Calculated properties

Within vdW-DF3-opt2, Ti2MoWGe4Si4 (C222, orthorhombic) is found to have a D(E) averaged from about 0.4 eV below to about 0.4 eV above EF of 0.400 states/eV per atom.

Au3P2 (P-4m2, tetragonal) was studied in r²SCAN+SOC, where its cell volume per atom equals 18.1 Å3/atom.

SnIn (C2/m, monoclinic) was studied in DFT-LDA, where its D(E) averaged from about 0.2 eV below to about 0.2 eV above EF equals 0.473 states/eV per atom and its Fermi velocity averaged over the Fermi surface equals 12.93 10⁵ m/s.

cadmium diarsenide (I4122, tetragonal) (-0.75% strain applied along the [110] axis) was studied in DFT-LDA, where its E_strain equals 0.280 meV/atom and its uniaxial stress (+ tensile, − compressive) equals -0.493 GPa.

Within r²SCAN, VCrC (P3m1, trigonal) (cell parameters taken from HfCrC) is found to have a mean bond length between the V site and its 3 nearest neighbours of 2.077 Å.

Within PET-OMat-S (machine-learned potential), Fe2Ni2Al (R-3m, rhombohedral) is found to have a bulk modulus B of 172 GPa.

Within rev-vdW-DF2, SnH (P-3m1, trigonal) is found to have a calculated E_gap of 0.00 eV.

RbCd4P2As (R-3m, rhombohedral) (under biaxial strain of +1% in the (0001) plane) was studied in HSE, where its calculated E_gap equals 0.50 eV.

In5Al3N4Sb4 (R3m, rhombohedral) was studied in r²SCAN, where its ρ_calc equals 5.792 g/cm³, its average nearest-neighbor distance equals 2.328 Å, its unit-cell parameter a equals 3.484 Å, its lattice constant c equals 98.03 Å and its mean bond length between the N site and its 4 nearest neighbours equals 2.108 Å.

Within rev-vdW-DF2, Ag2ZnSiS4 (Pmn21) (remark: doubtful: it includes the strain energy of another functional's geometry) is found to have a formation energy per atom of -0.57 eV atom⁻¹.

CaTi2O5 (C2) was studied in HSE (remark: doubtful: the cell isn't fully relaxed), where its formation energy per atom equals -3.23 eV atom⁻¹.

Within HSE, K2SrMg2S4 (C2/m, monoclinic) is found to have a formation energy per atom of -1.63 eV atom⁻¹.

Within GGA-PBEsol, CaMnSiCO6 (R3, rhombohedral) is found to have a formation energy per atom of -2.09 eV atom⁻¹.

Within GGA-PBEsol, YGa2 (Cmcm, orthorhombic) is found to have a cell volume per atom of 20.6 Å3/atom. As measured, YGa2 (P6/mmm) has a volume of 21.10 Å³/atom (diffraction).

InGeSb (R-3m) was studied in r²SCAN, where its cell volume per atom equals 31.2 Å3/atom.

Sc3Al2N5 (C2/m) was studied in GGA-PBEsol, where its static dielectric constant κ equals 43.5.

iridium diboride (Pmmn, orthorhombic) was studied in MACE-MPA-0 (machine-learned potential) (remark: doubtful: it relaxed to a cell whose proportions differ from the given one's by over 8%), where its bulk modulus B equals 285 GPa.

Within HSE, InRh2NiC (P4/mmm, tetragonal) (remark: without LO-TO splitting) is found to have a maximum zone-center phonon frequency (no LO-TO splitting) of 453 cm^-1.

Si3GeC6 (Cm) (+1.5% biaxial strain in the (100) plane) was studied in RS-DDH, where its calculated direct gap Eg,dir equals 1.707 eV.

IrPSe (P213, cubic) was studied in DFT-LDA, where its C44 equals 101.0 GPa, its polycrystalline Poisson's ratio ν (Hill average) equals 0.247, its longitudinal wave speed cL in a polycrystal equals 5.926 km s⁻¹, its transverse elastic wave velocity in the polycrystal equals 3.436 km s⁻¹ and its θD^el equals 450.7 K.

InAl3P3As (Pm, monoclinic) was studied in GGA-PBEsol, where its cell volume per atom equals 22.2 Å3/atom.

Mg4AuSn (I422) was studied in HSE, where its D(E) averaged from about 0.2 eV below to about 0.2 eV above EF equals 0.297 states/eV per atom.

RbK2ScCl6 (R-3, rhombohedral) (+1.5% strain applied along the [11-20] axis) was studied in MACE-MPA-0 (machine-learned potential), where its cell volume per atom equals 33.4 Å3/atom.

BeZnI3Br (P1) was studied in HSE06+BSE, where its binding energy Eb of the lowest-energy direct exciton equals 1.096 eV, its lowest bright exciton energy equals 3.657 eV and its BSE refractive index at 589 nm equals 2.092.

caesium nitrate (R3m, rhombohedral) was studied in GGA-PBEsol (remark: without LO-TO splitting), where its maximum zone-center phonon frequency (no LO-TO splitting) equals 1373 cm^-1.

Within DFT-LDA, rock-salt indium monoarsenide (-4.5% strain applied along the [110] axis) is found to have a D(E) averaged from about 0.2 eV below to about 0.2 eV above EF of 0.547 states/eV per atom and a Fermi velocity averaged over the Fermi surface of 8.432 10⁵ m/s.

MgLa2ZrO (P4/mmm, tetragonal) was studied in r²SCAN, where its cell volume per atom equals 24.2 Å3/atom.

Ga4PN2Sb (R3m, rhombohedral) was studied in GGA-PBEsol (remark: doubtful: the cells may differ in a second way, such as a distortion that only some of them made, so their differences needn't come from the stated change), where its D(E) averaged from about 0.2 eV below to about 0.2 eV above EF equals 0.206 states/eV per atom.

Within HSE, PdGaSn (F-43m, cubic) is found to have a calculated E_gap of 0.00 eV.

Within r²SCAN-L, BePbSb2 (I-42d, tetragonal) is found to have a D(E) averaged from about 0.2 eV below to about 0.2 eV above EF of 0.118 states/eV per atom.

Ba2Ni2SnSbGe4 (Amm2) was studied in optB86b-vdW, where its D(E) averaged from about 0.2 eV below to about 0.2 eV above EF equals 0.372 states/eV per atom.

Within GGA-PBEsol, Mg2Ni4AsP3 (Amm2, orthorhombic) is found to have a D(E) averaged from about 0.2 eV below to about 0.2 eV above EF of 0.427 states/eV per atom.